DFT results

| formula | space group | system | experimental value | theory | remark | mean atomic volume [A^3/atom] |
|---|---|---|---|---|---|---|
| gray selenium (Se) | - | biaxial ε_∥ = -0.5%, (0001) plane | unstrained Se (P3121): volume = 27.26 Å³/atom (diffraction) | PBE+D3 | - | 25.7 |
| Sn2HfTiO6 | Fm-3m | - | - | PET-OMAD-S (machine-learned potential) | - | 12.7 |
| HfNiGe | F-43m | - | - | DFT (PBE) | - | 16.9 |
| Li2AgF6 | Cmmm | - | - | SevenNet-0 (machine-learned potential) | - | 12.0 |
| PbGe2Te3 | P-3m1 | biaxial ε_∥ = +0.5%, (0001) plane | - | DFT (PBE) | - | 29.8 |
| Sr3HfTiO7 | I4mm | -2.4% axial strain in the [100] direction | - | DFT (PBEsol) | - | 13.5 |
| Pb5C4Ge | R3m | pressure: 0.5 GPa | - | DFT (PBEsol) | - | 20.6 |
| YBiTeSe | R3m | - | - | DFT (PBEsol) | - | 29.3 |
| Zr2Ti3N5 | C2/m | - | - | DFT (LDA) | - | 10.1 |
| cerium monoxide | R3m | pressure: 6 GPa | - | MACE-MPA-0 (machine-learned potential) | not the ground state; doubtful | 18.4 |
| LaAg2 | P6/mmm | - | - | DFT (LDA) | - | 22.5 |
| NaCl-type gadolinium bismuthide | - | - | - | r²SCAN+D4 | - | 32.2 |
| cubic CaVO3 | Pm-3m | pressure: 9 GPa | - | DFT (LDA) | - | 10.0 |
| In2SeS | R3m | pressure: 6 GPa | - | PBE+D3(BJ) | - | 24.1 |
| Ga5As2Sb3 | R3m | -1.5% axial strain in the [0001] direction | - | PET-OMAD-S (machine-learned potential) | - | 25.9 |
| Sc4InN5 | C2/m | -1.6% uniaxial strain along [001] | - | DFT (PBEsol) | - | 11.4 |
| SnSi3Ge4 | P3m1 | biaxial ε_∥ = +3.6%, (0001) plane | - | MACE-MPA-0 (machine-learned potential) | - | 24.8 |
| TiSi4C5 | R3m | -1.2% biaxial strain in the (11-20) plane | - | MACE-MPA-0 (machine-learned potential) | - | 10.9 |
| chromia | R-3c | biaxial ε_∥ = +1%, (0001) plane | unstrained Cr2O3 (R-3c): volume = 9.64 Å³/atom (diffraction) | DFT (PBEsol) | - | 9.4 |
| KNaNiF4 | Fmm2 | - | - | SevenNet-l3i5+D3(BJ) (machine-learned potential) | - | 14.3 |
| CuInSn | I4mm | pressure: 3 GPa | - | DFT (PBE) | - | 20.5 |
| Ba3O2Se | I4/mmm | - | - | DFT (PBEsol) | - | 26.9 |
| In3Ga3S2Se4 | Cm | - | - | DFT (LDA) | - | 24.8 |
| Pb6S5Se | C2/m | biaxial ε_∥ = +3%, (001) plane | - | PET-OMat-S (machine-learned potential) | - | 28.4 |
| La2PtAuAl6 | Cm | pressure: 4 GPa | - | DFT (PBE) | - | 20.0 |
| yttrium tantalate | Pmn2_1 | - | YTaO4 (P2/c): volume = 12.25 Å³/atom (diffraction) | DFT (PBEsol) | - | 21.7 |
| TiVO3 | R3c | biaxial ε_∥ = -1%, (10-10) plane | - | PET-OMat-S+D3(BJ) (machine-learned potential) | - | 10.6 |
| Ag4PdCuSn2 | Pm | - | - | PET-OMat-S (machine-learned potential) | - | 18.0 |
| Sc2InN3 | I4/mmm | - | - | DFT (LDA) | - | 11.4 |
| copper sulfate | F-43m | pressure: 1.5 GPa | CuSO4 (Pnma) at ambient pressure: volume = 11.27 Å³/atom (100 K, diffraction) | MACE-MPA-0 (machine-learned potential) | - | 19.9 |
| WTaSe4 | P-6m2 | - | - | rev-vdW-DF2 | - | 21.3 |
| hcp zirconium | - | biaxial ε_∥ = +1%, (10-10) plane | unstrained Zr (P63/mmc): volume = 23.28 Å³/atom (diffraction) | EAM (force field) | - | 23.6 |